DFT results

ordered Ta0.5Nb0.5Fe2In in R-3m, rhombohedral, +2.4% biaxial strain in the (0001) plane | revPBE | strain energy: 18.68 meV atom⁻¹ | average in-plane stress (σxx + σyy)/2 (tensile > 0): 8.083 GPa
wurtzite ZnTe in P6_3mc, hexagonal | PBEsol | polycrystalline shear modulus in the Voigt-Reuss-Hill approximation: 23.67 GPa | Hill-averaged Young's modulus: 61.35 GPa | single-crystal elastic constant C11: 84.34 GPa | single-crystal elastic constant C12: 37.38 GPa | single-crystal elastic constant C13: 27.19 GPa [expt.: ZnTe (F-43m): shear modulus 23.4 GPa, Young's modulus 60 GPa (polycrystal, 298 K)]
KNiPS4 in P4_2/mnm, tetragonal, +2% biaxial strain in the (001) plane | r2SCAN | electron effective mass m*: 1.18 mₑ
GaSc4Al2N7 in I4mm, tetragonal, +0.75% biaxial strain in the (110) plane | PBE | reciprocal of the direction-averaged inverse hole effective mass: 0.354 mₑ | strain energy: 1.382 meV atom⁻¹ | average in-plane stress (σxx + σyy)/2 (tensile > 0): 2.925 GPa
HfWO5 in Cm, monoclinic, +1% biaxial strain in the (100) plane | PBEsol (remark: doubtful) | reciprocal of the direction-averaged inverse hole effective mass: 3.200 mₑ
A15 V3Ge in Pm-3n | PET-OMat-S (machine-learned potential) | ΔEf: -0.33 eV atom⁻¹ [expt.: formation enthalpy -141.2 kJ/mol (cubic, 298 K)]
Co5Ag6Ni in P3m1 | PET-OMat-S (machine-learned potential) | polycrystalline shear modulus in the Voigt-Reuss-Hill approximation: 40.58 GPa | Hill-averaged Young's modulus: 109.7 GPa | single-crystal elastic constant C11: 198.8 GPa | single-crystal elastic constant C12: 110.2 GPa | single-crystal elastic constant C13: 75.97 GPa | single-crystal elastic constant C33: 194.4 GPa
MgCdCl4 in P2/m | PBE+D3(BJ) | atomic volume: 23.6 Å^3/atom
CPb3 in Pm, monoclinic, -3.6% uniaxial strain along [100] | PBEsol | atomic volume: 28.1 Å^3/atom
Cs4RhAuC4 in P-3m1, trigonal | PBEsol | ΔEf: 0.15 eV atom⁻¹
bcc Au | PET-MAD-S 1.6 (machine-learned potential) | atomic volume: 17.8 Å^3/atom [expt.: Au (Fm-3m): volume 16.88 Å³/atom (293 K, diffraction)]
Ti4Mo2BN in P-3m1 | PBE | electronic DOS in a window of about ±0.2 eV centered on the Fermi energy: 1.118 states/eV per atom
Ag3Pt in Pm-3m | revPBE | atomic volume: 17.6 Å^3/atom
In2GaP3 in Cm, monoclinic, Cm order | WC | reciprocal of the direction-averaged inverse hole effective mass: 0.162 mₑ
TaPt2Se6 in C2/m | r²SCAN+rVV10 | electronic DOS in a window of about ±0.2 eV centered on the Fermi energy: 0.456 states/eV per atom
zincblende ZnSe in F-43m, cubic, +3% biaxial strain in the (111) plane | Stillinger-Weber (force field) | strain energy: 15.26 meV atom⁻¹ | average in-plane stress (σxx + σyy)/2 (tensile > 0): 3.677 GPa